Rb2USe3 (space group C2/m) was studied in r2SCAN+rVV10, where its atomic volume equals 33.1 Å3/atom.

C7H15ClN2O (space group P21) was studied in r2SCAN+rVV10, where its atomic volume equals 9.0 Å3/atom.

Within r2SCAN+rVV10, TaNb2VTe8 (space group R3m) is found to have an atomic volume of 27.2 Å3/atom.

C10H6Cl4O2P2 (space group P21) was studied in r2SCAN+rVV10, where its atomic volume equals 13.7 Å3/atom. In experiments on it, the volume is 14.51 Å³/atom (293 K, diffraction).

SrIn2Ge2 (space group P-3m1) was studied in r2SCAN, where its atomic volume equals 26.7 Å3/atom.

Within r2SCAN, Ta6Nb5Sb (space group Immm) is found to have an atomic volume of 18.2 Å3/atom.

Within r2SCAN, La2MgH8 (space group Immm) is found to have an atomic volume of 10.7 Å3/atom.

Within r2SCAN, La6YMg2 (space group Fmmm) is found to have an atomic volume of 34.8 Å3/atom.

Within r2SCAN+rVV10, NpBr4F (space group I4/m) is found to have an atomic volume of 31.5 Å3/atom.

Within r2SCAN, Sc6GaTe3S2 (space group C2/m) is found to have an atomic volume of 22.1 Å3/atom.

MnGeF4 (space group C2/c) was studied in r2SCAN+U, where its atomic volume equals 13.7 Å3/atom.

Within r2SCAN, BaTiSeS2 (space group P4/mmm) is found to have an atomic volume of 23.6 Å3/atom.